Calculations on Ruddlesden-Popper Sr$_{2}$TiO$_{4}$ (+3% shear strain between [100] and [001]) with GGA-PBEsol (remark: without LO-TO splitting) yield an ω$_{max}$(Γ) of 558 1/cm. In experiments on unstrained Sr2TiO4 (I4/mmm), the highest zone-centre phonon is 578 cm⁻¹ (powder, Raman).
Calculations on Ta2TiNi (space group P4mm) (on the lattice of Zr2TiNi) with HSEsol yield a mean density of states in a window of roughly ±0.2 eV centred on E$_{F}$ of 0.562 states/eV per atom and a mean magnitude of the group velocity on the Fermi surface of 4.546 10⁵ m/s.
With r²SCAN, we obtain for BaCaSi4 (space group I-4m2) a heat of formation of -0.37 eV per atom.
Calculations on Mg$_{5}$ZnTe$_{6}$ (space group No. 162) with LDA (VWN) (remark: doubtful: it includes the strain energy of another functional's geometry) yield a ΔE$_{mix}$ vs. P63/mmc MgTe and P63/mmc ZnTe of 15.49 meV/atom.